[evGW0@r2SCAN] CuAl2AsTe2 [I-4m2]: computed minimum direct energy gap = 1.545 eV
[HSE06] BaPb3Te4 [Cmmm]: computed minimum direct energy gap = 1.534 eV
[HSE06] B3AlP3As [Pmm2]: computed minimum direct energy gap = 0.732 eV
[r2SCANh] Zn5SSe4 [R3m]: computed minimum direct energy gap = 2.517 eV; vs measured: ZnS0.2Se0.8 (P63mc): band gap = 2.84 eV (nanostructure, UV-vis absorption edge)
[HSE06] Cd2MgSTe2 [I-4m2]: computed minimum direct energy gap = 1.994 eV
[vdW-DF-cx] GaSCl [R3m]: computed minimum direct energy gap = 2.472 eV
[GW (G0W0@PBE)] rhombohedral BaTiO3 [R3m], external pressure of 8 GPa: computed minimum direct energy gap = 3.377 eV; vs measured: BaTiO3 (tetragonal, P4mm) at ambient pressure: smallest direct gap = 3.05 eV (single crystal, 298 K, from k^2 extrapolation, optical absorption edge)
[PBEsol+D3(BJ)] SrPb2Br5Cl [Cm]: computed minimum direct energy gap = 3.323 eV
[HSE06] Be2Hg2STe3 [Pmm2], -1% biaxial strain parallel to (001): computed minimum direct energy gap = 0.924 eV, strain-induced change in total energy = 1.202 meV/atom, avg. in-plane stress (+ = tension) = -0.751 GPa
[CAM-B3LYP] KNa2TlBrCl3 [Pm], +1.5% biaxial strain parallel to (001): computed minimum direct energy gap = 7.468 eV, strain-induced change in total energy = 1.207 meV/atom, avg. in-plane stress (+ = tension) = 0.442 GPa
[HSE06] orthorhombic GeSe, -1.5% biaxial strain parallel to (001): computed minimum direct energy gap = 1.424 eV; vs measured: unstrained GeSe (orthorhombic layered, Pnma): smallest direct gap = 1.21 eV (300 K, photoreflectance)
[DD-RSH-CAM+SOC] RbZn2BO3Cl2 [R32], external pressure of 6 GPa: computed minimum direct energy gap = 7.899 eV
[HSE06] defect chalcopyrite HgGa2S4: computed minimum direct energy gap = 2.687 eV; vs measured: smallest direct gap = 2.84 eV
[HISS+SOC] cubic antiperovskite Sr3PbO (remark: doubtful: the k-points may have missed a band edge, or a crossing of bands): computed minimum direct energy gap = 0.160 eV
[HSE06] RbK2ReO4 [I-4], (001) in-plane biaxial strain of +1.6%, no out-of-plane cell relaxation: computed minimum direct energy gap = 3.423 eV, strain-induced change in total energy = 2.977 meV/atom, avg. in-plane stress (+ = tension) = 1.422 GPa
[HSE06] BaSnF6 [R-3m]: computed minimum direct energy gap = 7.504 eV